Calculated properties

HSE06 gives Al substituting for Pt (next to 8 Co and 4 Pt) in Fe3Co2Pt7Ni2 (space group P4/mmm) (14.3% Al) an average DOS within approximately ±0.4 eV of the Fermi level of 0.361 states/eV per atom, a spin polarization ratio near the Fermi energy of -39.75 %, a total magnetization of the cell of 18.37 Bohr magnetons and a maximum site-projected spin moment of 3.562 Bohr magnetons. r2SCAN gives a neutral missing Se atom (v_Se) (site 1 of 3) in BaSe3 (space group Pc) (32-atom host supercell, Se-rich regime) (remark: doubtful: it relaxed to a cell whose proportions differ from the given one's by over 8%) an E_f of 0.66 eV. HSE06 gives the (11-20) face of CsPdO6I (space group P312) (slab thickness = 7.7 Å) a calculated direct band gap of 1.931 eV. r2SCAN predicts that TmHg (space group Pm-3m) has an atomic volume of 25.2 Å³ per atom. Experiment gives it a volume of 23.96 Å³/atom (diffraction). r2SCAN-L gives SrNi10Au2B6 (space group P1) (near pair) an average DOS within approximately ±0.4 eV of the Fermi level of 0.449 states/eV per atom. r2SCAN gives V2WMoTe8 (space group P3m1) a maximum site-projected spin moment of 1.255 Bohr magnetons. r2SCAN predicts that the (001) face of TaCo2B4 (space group Immm) (slab thickness = 12.4 Å) has a calculated bandgap of 0.00 eV. HSE06 predicts that U4Si2Ge2O15N (space group P1) (remark: doubtful) has a calculated largest energy gap near the Fermi level of 1.266 eV. HSE06 predicts that the (10-11) face of HfCo6Si6 (space group P6/mmm) (slab thickness = 11.0 Å) has a work function φ of 5.10 eV. PBEsol predicts that Fe2MnSnN (space group P4/mmm) (remark: doubtful: a reported test of magnetic order or of stability may not show what is said of it) has a maximum site-projected spin moment of 1.598 Bohr magnetons. r2SCAN gives a neutral Ga self-interstitial (Ga_i) in Hf2In4Ga (space group P4/mbm) (28-atom host supercell) an average DOS within approximately ±0.4 eV of the Fermi level of 0.374 states/eV per atom. PET-OMat-S (machine-learned potential) predicts that Ti replacing Zr (Ti_Zr) in ZrPdAs (space group P31m) (1 of 9 replaced) has a substitution energy E_sub of 0.70 eV. r2SCAN predicts that the (10-11) face of AlB2-type VB2 (space group P6/mmm) (slab thickness = 11.7 Å) has an average distance from each atom to its closest neighbor of 1.884 Å, a film thickness (nucleus to nucleus) of 10.39 Å and a closest atom–atom distance of 1.663 Å. PBEsol gives the (110) face of VPd (space group P4/mmm) (slab thickness = 9.4 Å) a work function φ of 4.49 eV. r2SCAN+rVV10 gives Ga replacing Ge (Ga_Ge) in Li2SnGeS4 (space group Cm) (1 of 4 replaced) a calculated largest energy gap near the Fermi level of 2.062 eV and a calculated occupied-unoccupied gap of 0.000 eV. HSE06 predicts that BaPdS2 (space group Cmcm) has a calculated bandgap of 1.49 eV. HSE06 gives PdAuSn4 (space group P4/mmm) a bulk modulus of 81 GPa. r2SCAN gives a neutral Sn vacancy in La2SnGe2 (space group P4/mbm) (30-atom cell, from the pure elements) an E_f of 0.90 eV. PET-OMat-S (machine-learned potential) predicts that a neutral missing Pd atom (v_Pd) in Pt6PdSn (space group P4/mmm) (32-atom host supercell, chemical potentials taken from the elemental phases) has an E_f of 0.77 eV. r2SCAN gives Mg replacing Cu (Mg_Cu) in stannite Cu2HgSnSe4 (space group I-42m) (1 of 8 replaced) a substitution energy E_sub of -1.54 eV. HSE06 gives Ir replacing Ru (Ir_Ru) in Mg7Y3Ru (space group P63/mmc) (1 of 4 replaced) a substitution energy E_sub of -1.03 eV. r2SCAN gives the (001) face of CoSe2 (space group Fd-3m) (slab thickness = 7.2 Å) (remark: doubtful: it includes the strain energy of another functional's geometry) a surface energy per unit area of 0.62 J m⁻². MS0 predicts that LTO La2NiO4 has an average DOS within approximately ±0.4 eV of the Fermi level of 0.162 states/eV per atom, a spin polarization ratio near the Fermi energy of -54.99 % and a maximum site-projected spin moment of 1.664 Bohr magnetons. Experimentally, La2NiO4 (Cmce) has an ordered moment of 1.7 μB (for Ni, roughly, by neutron diffraction). r2SCAN+D3(BJ) predicts that a sheet of Hf5S7Se3 (space group Cm) (1 layer) has a cleavage energy Ecl of 0.33 J m⁻². PBEsol gives the (101) face of Hf4MoPd (space group P4/mmm) (slab thickness = 9.4 Å) a work function φ of 3.42 eV. r2SCAN gives the (110) face of pyrite-type MgTe2 (space group Pa-3) (slab thickness = 7.4 Å) a surface energy per unit area of 0.50 J m⁻². MACE-MPA-0 (machine-learned potential) gives Mo2GeSi3 (space group P4mm) a G_VRH of 159.6 GPa, an E_Hill of 385.2 GPa, a second-order elastic constant C11 of 440.9 GPa, a second-order elastic constant C12 of 137.7 GPa, a second-order elastic constant C13 of 102.6 GPa and a second-order elastic constant C33 of 408.3 GPa. PBEsol predicts that the (11-20) face of CoPt2Ni2 (space group R3m) (slab thickness = 7.9 Å) has an average DOS within approximately ±0.2 eV of the Fermi level of 1.507 states/eV per atom, a spin polarization ratio near the Fermi energy of -60.28 % and a maximum site-projected spin moment of 2.037 Bohr magnetons. PET-OMat-S (machine-learned potential) gives In substituting for Cd (site 1 of 3) in Mg2Cd3ZnS6 (space group P3m1) (1 in 12) a substitution energy E_sub of 0.60 eV. PBEsol gives the (001) face of Bi2SSe2 (space group Pnma) (slab thickness = 11.2 Å) a surface energy per unit area of 0.30 J m⁻². HSE06 gives a (110) film of Sc2ZnGa (about 9 Å thick, with Au for the outermost Ga) a calculated bandgap of 0.00 eV. r2SCAN predicts that the (10-11) face of RuIr4 (space group R-3m) (slab thickness = 9.3 Å) has a calculated bandgap of 0.00 eV.